Calculated properties

Na2LiInBr2Cl4 (P1), -1.6% uniaxial strain along [100] by HSE06 hybrid DFT => calculated band gap 4.65 eV
tetradymite (Bi₂Te₂S) by M06-HF => calculated band gap 5.22 eV; vs observed: band gap 0.22 eV (polycrystal, from the Seebeck coefficient against temperature)
RhPdZnAl (P4mm), uniaxial strain ∥ [110]: -1.5% by HSE06 hybrid DFT => calculated band gap 0.00 eV
Nb₂W₃C₂N₃ (P6̄m2) by SCAN => calculated band gap 0.00 eV
LuIn₂Al (P4/mmm) by SCAN => calculated band gap 0.00 eV
ordered Mg₀.₂₅Zn₀.₇₅Te (P4̄3m), ε_biax = -3% in the (110) plane by HSE06 hybrid DFT => calculated band gap 2.25 eV; vs observed: unstrained Mg0.25Zn0.75Te (alloy, F-43m): band gap 2.4 eV (UV-vis-NIR transmittance)
2H-silver aluminum oxide, +2.25% shear deformation between [112̄0] and [0001] by HSE06 hybrid DFT => calculated band gap 2.88 eV; vs observed: unstrained AgAlO2 (Pna21): band gap 2.95 eV (powder)
WO₂ (tungsten dioxide) (Fm3̄m), at 5 gigapascals by DFT-LDA => calculated band gap 0.00 eV
CoAlGe (P4/nmm) by HSE06 hybrid DFT => calculated band gap 0.00 eV
ordered Hf₀.₅Ti₀.₅SnC₂ (P3m1) by GW (G0W0 from r2SCAN) => calculated band gap 1.77 eV
La₃Y₃Zn₃Mg₂Al (Imm2) by TM => calculated band gap 0.00 eV
Si₃C (Imm2), ε_biax = -1.5% in the (001) plane by HSE06 hybrid DFT => calculated band gap 0.00 eV
Mg₆Au₂Pd (P3̄m1) by r2SCAN+SOC => calculated band gap 0.00 eV
B₃GaP₄ (P3m1) by r2SCAN+D4+SOC => calculated band gap 0.00 eV
BaCdGa (P6₃/mmc) by DFT (PBEsol) => calculated band gap 0.00 eV
IrAl3 (P2/c), on the lattice of AgAl3 by HISS => calculated band gap 0.00 eV